DFT results

r2SCAN gives ordered Rb0.5K0.5Se0.5S0.5 in #156 an electron effective mass of 0.41 mₑ. PET-OMat-S (machine-learned potential) gives FeGa in #221 a Voigt–Reuss–Hill shear modulus of 56.18 GPa, a modulus of elasticity (Hill average) of 151.4 GPa, a C11 of 199.7 GPa, a C12 of 148.5 GPa, a C44 of 94.34 GPa and a ν_VRH of 0.348. PBEsol predicts that Pb6CdSTe6 in #160 (-0.75% equibiaxial strain in (0001)) has a lowest zone-center optical phonon frequency (negative if imaginary) of 23.99 cm⁻¹. r2SCAN+D3(BJ)+SOC predicts that HfV2CN2 in #107 has a formation energy of -1.2 eV per atom. HSE06 predicts that Mo2Al in #63 has a Debye temperature from elastic wave velocities of 449.9 K. PET-MAD-S 1.6 (machine-learned potential) gives KPd2P2 in I4/mmm a V/N of 21 Å3/atom. HSE06 gives B4PAsSb2 in R3m (+1% uniaxial strain along [11-20], other dimensions held) a calculated VBM–CBM gap of 1.0 eV. AM05 gives IrNi7 in #225 a V/N of 11 Å3/atom. PBEsol gives YAlF6 in #225 a Voigt–Reuss–Hill shear modulus of 43.05 GPa, a modulus of elasticity (Hill average) of 112.7 GPa, a C11 of 249.1 GPa, a C12 of 22.43 GPa and a C44 of 19.46 GPa. r2SCAN+D3(BJ)-ATM gives BiTaO4 in #88 a lowest zone-center optical phonon frequency (negative if imaginary) of 58.82 cm⁻¹, an orientationally averaged electronic relative permittivity εr,∞ of 5.481, a long-wavelength index of refraction (isotropic average) of 2.341 and a double refraction (ne − no) of -0.097. PET-MAD-S 1.6 (machine-learned potential) gives LaTeF in P4/nmm a bulk modulus K of 71 GPa. PBEsol gives cubic BaF2 in Fm-3m (started as fluorite) a formation energy of -3.9 eV per atom. Measurements on it find a formation enthalpy of -1207.6 kJ/mol, or -4.172 eV/atom (298 K). PET-OMAD-S (machine-learned potential) gives TiAlC2 in P4/mmm (remark: without LO-TO splitting) a highest-frequency Γ mode without LO–TO splitting of 657 cm⁻¹. HSE06 predicts that chalcopyrite CdSnAs2 has a calculated VBM–CBM gap of 0.3 eV. Experimentally, CdSnAs2 (I-42d) has a band gap of 0.26 eV. PBEsol gives MgMnPt2 in #47 (at 4.5 GPa) a net magnetic moment μ of 0.0 μB per atom. M06-SX gives Ge3Si in P-4m2 a calculated VBM–CBM gap of 1.0 eV. HSE06 predicts that ordered Mg0.2Zn0.8S0.2Se0.8 in #119 (+2% [001] uniaxial strain) has a strain averaged over the two transverse directions of -0.732 %. r2SCAN gives Zr3Co6AlIn2 in #71 a mass density of 8.278 g/cm³, an average nearest-neighbour interatomic distance of 2.623 Å, a unit-cell parameter a of 4.368 Å, a lattice parameter b of 6.191 Å, a unit-cell parameter c of 13.11 Å and an average distance from Al to its 8 nearest neighbors of 2.604 Å. HSE06 gives MgRhZn in #107 an electronic density of states near the Fermi level (within about 0.2 eV) of 0.208 states/eV per atom and a mean magnitude of the group velocity on the Fermi surface of 9.517 10⁵ m/s. EV93 predicts that Cd6S2Te3Se in #1 has an electron effective mass of 0.13 mₑ. PBEsol gives Pt4Ni6LiAu in I4/mmm a C13 of 162.5 GPa, a C33 of 253.7 GPa, a C44 of 119.7 GPa, a max. atomic spin moment ms of 0.666 μB, a ν_VRH of 0.303 and a speed of sound (longitudinal, polycrystalline) of 4.755 km/s. AM05 predicts that CaPtAuIn in #160 has an electronic density of states near the Fermi level (within about 0.2 eV) of 0.435 states/eV per atom and a mean magnitude of the group velocity on the Fermi surface of 7.758 10⁵ m/s. r2SCAN gives ordered In0.5Ga0.5P in #31 a calculated VBM–CBM gap of 1.3 eV. When In0.5Ga0.5P (phase not stated) is measured, the band gap is 1.8 eV. mTASK predicts that beta-BeO has a calculated VBM–CBM gap of 9.9 eV. Measurements on BeO (P63mc) find a band gap of 10.6 eV.